orthorhombic Mg2Y3Au3In (space group Amm2); HSE06; density of states within about 0.2 eV of the Fermi level 0.551 states/eV per atom
tetragonal ordered In0.8Ga0.2As0.2Sb0.8 (space group I-4m2); vdW-DF-cx (remark: doubtful: it includes the strain energy of another functional's geometry); formation energy -0.1 eV/atom
orthorhombic scandium oxybromide (space group Pmmn), sheet, 2-layer slab; HSE06+D3(BJ); electron affinity 3.3 eV
trigonal RuTlTeO6 (space group P312); PBEsol; lattice constant a 5.256 Å; lattice constant c 5.091 Å
(010) orthorhombic silver aluminum sulfide surface (space group Pna21), 7.9-Å-thick slab; HISS; electron affinity 3.4 eV
monoclinic InSbSe (space group Cm); PET-OMat-S+D3(BJ) (machine-learned potential); bulk modulus 20 GPa
SrPd2InSi (space group P4/nmm); r²SCAN; lattice constant a 4.395 Å; lattice constant c 10.68 Å
HfNiP (space group Pnma), neutral P vacancy, 24-atom cell; r²SCAN; mean outward shift of the defect site's first shell of neighbours -0.049 Å; largest shift of a host atom 0.183 Å
orthorhombic Ta2W6NbMo (space group Amm2); PET-MAD-S 1.6 (machine-learned potential); transverse speed of sound in a polycrystal 2.387 km/s; elastic Debye temperature 311.7 K
hexagonal Mg14CrGa (space group P-6m2), Cr_Mg^{0} center (next to 1 Cr, 1 Ga and 10 Mg), supercell size: 32 atoms; r²SCAN; mean outward shift of the defect site's first shell of neighbours -0.024 Å; largest shift of a host atom 0.103 Å
monoclinic barium metavanadate (space group C2/m), Va_V^{0} center, supercell size: 27 atoms; HSE06 (remark: doubtful); calculated widest gap near the Fermi level 1.936 eV
(001) tetragonal AuCu2 surface (space group I41/amd), 23.0-Å-thick slab; optB86b-vdW (remark: doubtful: it includes the strain energy of another functional's geometry); surface energy 1.4 J/m2
tetragonal Pt2CuAl (space group P4/mmm), Au_Cu center, 1 in every 8 substituted; r²SCAN+rVV10; density of states within about 0.4 eV of the Fermi level 0.202 states/eV per atom
D019 MoCo3, Na incorporated on the Co sublattice, 1 out of 18; PET-OMat-S (machine-learned potential); substitution energy 3.9 eV
monoclinic CoRuCu10 (space group Cm); HSE06; formation energy 0.1 eV/atom
orthorhombic NbPtSi (space group Pnma), Fe_Pt center, 1 in every 8 substituted; TM; density of states within about 0.4 eV of the Fermi level 0.541 states/eV per atom
AuCu2Sn4, (0001) film, about 9 Å thick, orientation given in the ordered crystal's axes, with bismuth in place of the outermost tin; PBEsol; calculated band gap 0.0 eV
tetragonal Mg2HfPd9 (space group P4/mmm), Cd_Mg center, 1 in every 4 substituted; PET-MAD-S 1.6 (machine-learned potential); substitution energy 0.7 eV
tetragonal Cs4RhO4 (space group I4/m), N_O center, 1 in every 16 substituted; r²SCAN+rVV10 (remark: not the ground state); net spin moment of the cell 9 μB; largest spin moment on one atom 1.467 μB
monoclinic Co2Cu2Ni (space group C2/m); r²SCAN; bulk modulus 187 GPa
(010) cotunnite hafnium oxide surface, 8.2-Å-thick slab; HSE06; calculated smallest direct gap 5.653 eV [experimental value: bulk HfO2 (monoclinic, P21/c): smallest direct gap 5.61 eV (powder, 300 K, diffuse reflectance)]
TaPt2Pd (space group Pmmn), (001) surface, 14.5 Å film; r²SCAN; work function 5.1 eV
(110) tetragonal Hf3TaFe4 surface (space group P4/mmm), 4.3-Å-thick slab; r²SCAN; density of states within about 0.2 eV of the Fermi level 1.004 states/eV per atom; spin polarisation near the Fermi level -41.74 %; largest spin moment on one atom 2.314 μB
(11-20) trigonal MgInVCl6 surface (space group P312), 6.3-Å-thick slab; optB88-vdW; ionization potential 5.8 eV
cubic Ti6In2O (space group Fm-3m); HSE06; electron effective mass 0.43 m_e
YbNi4As2 (space group P42/mnm), (001) surface, 7.4 Å film; r²SCAN; mean distance to the nearest neighbour 2.390 Å; distance between the film's outermost nuclei 5.837 Å; shortest distance between two atoms 2.275 Å
monoclinic Y5Ga3 (space group C2/m), Va_Y^{0} center (site 3 of 4), 32-atom simulation cell, Y-rich chemical potentials; BEEF-vdW (remark: doubtful: it includes the strain energy of another functional's geometry); formation energy 2.7 eV
Li2FeBr4 (space group Cmmm), Ga substituting for Fe, 1 in 4; PBEsol (remark: doubtful: two programs disagree under PBEsol); substitution energy -0.7 eV
(110) tetragonal Sc5Ag4Zn surface (space group P4/mmm), 4.8-Å-thick slab; r²SCAN; work function 3.7 eV
rhombohedral Ti2PtNiSi2 (space group R3m), Nb_Ti center (10-fold site), 1 in every 8 substituted; PET-MAD-S 1.6+D3(BJ) (machine-learned potential); substitution energy 0.9 eV
Pb3Se2Te (space group C2/m); HSE06; volume 31 Å³/atom
tetragonal Sc4Ru3In (space group P4/mmm), Va_Ru^{0} center (site 2 of 3), 32-atom cell, chemical potentials of the pure elements; HSE06 (remark: doubtful: it includes the strain energy of another functional's geometry); formation energy 1.1 eV